First-principles data

HSE06@PBE run on MgLiP (P-62m), (10-10) face, 17.0 Å thick film finished: calculated band gap = 1.1 eV; vs experiment: bulk MgLiP (cubic MgAgAs type (C1b, half-Heusler), F-43m): band gap 2.3 eV (powder, 300 K, UV-Vis diffuse reflectance)
LDA run on hcp titanium finished: density of electronic states g(E) within roughly 0.2 eV on either side of the Fermi level = 1.136 states/eV per atom, Fermi-surface average of vF = 2.634 10⁵ m/s
PBE run on Na3GdBr6 (R3), neutral Na vacancy defect (v_Na) (site 2 of 3), pure-element reservoirs, 30-atom supercell finished: energy of formation = 4.2 eV
PBE run on titanium(IV) sulfide (I-42d), (1 1 0) face, 9.6 Å thick film (remark: doubtful: the cells may differ in a second way, such as a distortion that only some of them made, so their differences needn't come from the stated change) finished: surface energy per unit area = 0.1 J/m²
PBEsol run on gallium(II) chloride (Pnna), (0 0 1) face, 14.2 Å thick film finished: E_vac − E_CBM = 3.4 eV
SevenNet-0 (machine-learned potential) run on diplatinum silicide (Fmmm), Fe replacing Pt (Fe_Pt), +1.2% (110) epitaxial strain, dopant fraction 1/16 finished: substitutional energy = 0.7 eV
PBE run on Mg3CdZn2O6 (P3m1), neutral Mg-on-Zn antisite (site 1 of 2), 36-atom cell finished: mean outward displacement of first-shell atoms from the defect site = -0.020 Å, displacement d_max of the most displaced host atom = 0.037 Å
HSE06 run on Cd4Zn3HgSe8 (Cm) (remark: doubtful: it includes the strain energy of another functional's geometry) finished: excess enthalpy over a mechanical mixture of Pmn21 CdHgSe2 and Pmn21 CdZnSe2 = 3.035 meV/atom
r²SCAN run on graphite (C) (P63/mmc), N substituting for C (site 1 of 2), 2.08% N finished: calculated E_gap (HOMO-LUMO) = 0.000 eV
HSEsol run on ordered W0.5Mo0.5S2, isolated sheet (remark: doubtful: the step to a band edge, which was taken from another method's bands, may not hold here) finished: IP = 6.1 eV
PBEsol run on PtNiSi2 (Pmn21) finished: volume per atom = 13 Å³/atom
PBEsol run on BaSrScTaO6 (F-43m), Pb replacing Sc (Pb_Sc), 1-in-4 replacement (remark: doubtful) finished: net spin magnetic moment per cell = 0.407 μB, largest atomic spin magnetic moment = 0.120 μB
r2SCAN+rVV10 run on SnGe4SeTe4 (Cm) finished: a-axis lattice constant = 7.239 Å, lattice parameter b = 4.178 Å, lattice parameter c = 18.25 Å
PBEsol run on CdHgZn2S4 (R3m), P replacing S (P_S) (next to 1 Hg and 3 Zn), 6.25% P-doped finished: a-axis lattice constant = 3.934 Å, lattice parameter c = 39.42 Å, mean distance between the dopant and its 4 nearest neighbours = 2.346 Å, relative change in mean atomic volume = -0.239 %
PBE run on ordered Ge0.5Si2.5N4 (Pm), neutral O interstitial defect (O_i), simulation box of 28 atoms finished: displacement d_max of the most displaced host atom = 0.192 Å
PBEsol run on HfNiGeSi (P21/m) finished: density of electronic states g(E) within roughly 0.2 eV on either side of the Fermi level = 0.472 states/eV per atom
PBE run on VWN2 (P-6m2), O substituting for N, 25% O finished: a-axis lattice constant = 2.806 Å, lattice parameter c = 6.140 Å, mean distance between the dopant and its 6 nearest neighbours = 2.340 Å, relative change in mean atomic volume = 9.402 %
PBE run on orthorhombic dicalcium stannide, Ag replacing Ca (Ag_Ca) (4-fold site), 1-in-16 replacement finished: substitutional energy = 0.8 eV
LDA run on ordered HgS0.5Se0.5 (P3m1), (11-20) face, 8.5 Å thick film (remark: doubtful: it includes the strain energy of another functional's geometry) finished: surface energy per unit area = 0.3 J/m²
PBEsol run on nickel germanide (Pmmn), (0 1 0) face, 6.7 Å thick film finished: vacuum work function = 4.4 eV
PBEsol run on K2BiNbO6 (Fm-3m), Mo replacing Bi (Mo_Bi), 1-in-4 replacement finished: substitutional energy = -5.3 eV
RPBE run on ordered Sc0.5Al0.5N (R-3m), neutral Al-on-Sc antisite defect (Al_Sc), simulation box of 28 atoms finished: calculated max. energy gap near EF = 1.123 eV, calculated E_gap (HOMO-LUMO) = 1.123 eV
PBEsol run on Mg3ZnGe4O12 (C2) finished: average distance from Mg to its 6 nearest neighbors = 2.098 Å, average distance from Zn to its 6 nearest neighbors = 2.102 Å
PBEsol run on Mo2CoS4 (C2/m) finished: density of electronic states g(E) within roughly 0.2 eV on either side of the Fermi level = 0.518 states/eV per atom